Calculated properties

niobium phosphide (space group I4_1md, #109)
functional: SevenNet-0 (machine-learned potential)
bulk modulus K: 179 GPa
measured: bulk modulus 207 GPa (synchrotron XRD in a diamond anvil cell)

thortveitite-type magnesium pyroarsenate
functional: LAK
m_e*: 0.41 mₑ